{"compound": "SbAt3", "space_group": "R-3", "system": "two-dimensional (2D) nanosheet, 1-layer", "method": "HSE06+D3(BJ)", "ionization potential [eV]": 6.24}
{"compound": "cubic Laves phase HfFe2", "system": "Ta substitutional on Hf, 12.5% Ta-doped", "method": "DFT (PBEsol)", "density of states within about 0.4 eV of the Fermi level [states/eV per atom]": 0.931, "spin polarisation near the Fermi level [%]": -13.97, "net spin moment of the cell [μB]": 24.52, "largest spin moment on one atom [μB]": 1.755}
{"compound": "CuPS", "space_group": "Pnma", "method": "r2SCAN+SOC", "density of states within about 0.4 eV of the Fermi level [states/eV per atom]": 0.077}
{"compound": "Ga2B4As3Sb3", "space_group": "P3m1", "system": "neutral As on the B site (site 2 of 4), supercell size: 36 atoms", "method": "PBEsol+D3(BJ)", "largest spin moment on one atom [μB]": 0.000}
{"compound": "LiHg2AlSe4", "space_group": "I-4", "system": "Zn substitutional on Hg (site 1 of 2), 1 in every 10 substituted", "method": "MACE-MPA-0 (machine-learned potential)", "substitution energy [eV]": -0.99}
{"compound": "FeNiCu2(110) surface", "space_group": "P4mm", "system": "5.3 Å slab", "method": "DFT-LDA", "remark": "doubtful: it includes the strain energy of another functional's geometry", "surface energy [J/m²]": 2.71}
{"compound": "Hf4ZrC2N3(110) surface", "space_group": "I4mm", "system": "4.6 Å slab", "method": "PET-OMat-S (machine-learned potential)", "surface energy [J/m²]": 1.41}
{"compound": "Sr3Sc4O9", "space_group": "R3", "system": "Y substituting for Sr (site 3 of 3), 1 in 6", "method": "r2SCAN meta-GGA", "net spin moment of the cell [μB]": 1, "largest spin moment on one atom [μB]": 0.065}
{"compound": "CrMn2Co", "space_group": "P4/mmm", "system": "neutral Mn on the Cr site, 32-atom supercell, referenced to the pure elements", "method": "r2SCAN meta-GGA", "remark": "doubtful", "formation energy [eV]": 0.51}
{"compound": "Be12Fe", "space_group": "I4/mmm", "system": "neutral Fe-on-Be antisite (12-fold site), 52-atom cell", "method": "MGGAC", "density of states within about 0.4 eV of the Fermi level [states/eV per atom]": 0.202, "spin polarisation near the Fermi level [%]": -31.12, "net spin moment of the cell [μB]": 8.671, "largest spin moment on one atom [μB]": 2.545}
{"compound": "Mn", "space_group": "P63/mmc", "method": "r2SCAN meta-GGA", "lattice constant a [Å]": 2.458, "lattice constant c [Å]": 7.958}
{"compound": "HfP2O6F2", "space_group": "P-3m1", "system": "two-dimensional (2D) nanosheet, 3L", "method": "HSE06+D3", "electron affinity [eV]": 2.46}
{"compound": "Cs4Au3Ag", "space_group": "Pmm2", "system": "neutral Cs vacancy (next to 7 Au), supercell size: 32 atoms", "method": "r2SCAN meta-GGA", "calculated gap between filled and empty levels [eV]": 0.000}
{"compound": "HfTi2Al4", "space_group": "I4/mmm", "system": "In substitutional on Al, 1 in every 16 substituted", "method": "DFT-LDA", "density of states within about 0.4 eV of the Fermi level [states/eV per atom]": 0.755}
{"compound": "MgNiSi", "space_group": "Pnma", "system": "(010) surface, 7.9 Å film", "method": "TM", "work function [eV]": 4.38}
{"compound": "Sc3BiS6", "space_group": "P21/m", "method": "r2SCANh", "calculated band gap [eV]": 2.46}
{"compound": "Cu2ZrS3", "space_group": "P21/m", "system": "sheet, 2 layers", "method": "rVV10", "remark": "doubtful: the cells may differ in a second way, such as a distortion that only some of them made, so their differences needn't come from the stated change", "electron affinity [eV]": 4.76}
{"compound": "RbSb", "space_group": "P212121", "system": "Pb substituting for Sb (7-fold site), 1 in 16", "method": "HSE06 hybrid DFT", "lattice constant a [Å]": 7.267, "lattice constant b [Å]": 7.490, "lattice constant c [Å]": 12.97, "mean distance from the doped site to its 2 nearest neighbours [Å]": 2.975, "change in volume per atom [%]": 0.703}
{"compound": "FeCo3Ga2", "space_group": "P4/mmm", "system": "Zn substitutional on Fe, 1 in every 4 substituted", "method": "DFT (PBEsol)", "substitution energy [eV]": -0.03}
{"compound": "NbPdSi(010) surface", "space_group": "Pnma", "system": "9.4 Å slab", "method": "optB88-vdW", "remark": "doubtful: it includes the strain energy of another functional's geometry", "surface energy [J/m²]": 2.42}
{"compound": "TiCr2", "system": "(10-10) film, about 8 Å thick, with Mn for the outermost Cr", "method": "DFT-LDA", "net magnetic moment [μB per atom]": 0.13}
{"compound": "MoO3-II", "space_group": "P21/m", "system": "Bi substituting for Mo, 12.5% Bi", "method": "HSE06 hybrid DFT", "remark": "doubtful: differences from other cells or methods may come from unequal k-meshes, smearings or other settings", "largest spin moment on one atom [μB]": 0.909}
{"compound": "Cr2AlInSe6", "space_group": "Cm", "method": "MS-B86bl", "calculated band gap [eV]": 0.69}
{"compound": "MgPb2S2Se", "space_group": "P3m1", "method": "DFT (PBEsol)", "lowest optical phonon at the zone centre (negative if imaginary) [cm⁻¹]": 48.85}
{"compound": "stannite Cu2HgGeS4", "space_group": "I-42m", "method": "r2SCANh", "calculated widest gap near the Fermi level [eV]": 0.914, "calculated gap between filled and empty levels [eV]": 0.914, "measured": "Cu2HgGeS4 (high-temperature orthorhombic, Pmn21): band gap 1.6 eV"}
{"compound": "ScZrNi4Ga2", "space_group": "Amm2", "method": "PBEsol+DMFT", "largest lasting moment of a d shell in the paramagnet [μB]": 0.052, "largest instantaneous moment of a d shell [μB]": 1.013, "mass enhancement of the quasiparticles": 1.126}
{"compound": "Zr4TaS10", "space_group": "C2/m", "method": "HSE06+D3(BJ)", "remark": "doubtful: it includes the strain energy of another functional's geometry", "formation energy [eV per atom]": -1.70}
{"compound": "Bi5SbS9", "space_group": "Cm", "method": "r2SCAN+D3(BJ)", "hole mass (harmonic mean over directions) [m_e]": 0.832}
{"compound": "ScRu4Sn6", "space_group": "I-42m", "method": "r2SCAN meta-GGA", "volume [Å³ per atom]": 20.7}
{"compound": "V2Te", "space_group": "P4/nmm", "system": "Br substitutional on Te, 1 in every 8 substituted", "method": "HSE06+D3(BJ)", "substitution energy [eV]": 0.20}
{"compound": "CoCuSn2", "space_group": "P-6m2", "method": "PET-OMat-S (machine-learned potential)", "formation energy [eV per atom]": -0.02}
{"compound": "AuGa", "space_group": "P6_3/mmc", "method": "HSE06 hybrid DFT", "calculated band gap [eV]": 0.00, "measured": "AuGa (Pnma): band gap 0 eV (a metal, no gap)"}